{"compound": "barium zinc oxysulfide", "space_group": "Cmcm, #63", "method": "PBE0@PBE", "calculated band gap [eV]": 4.16, "experiment": "optical gap = 3.9 eV (give or take 0.3, at an unstated temperature, by diffuse-reflectance spectroscopy)"}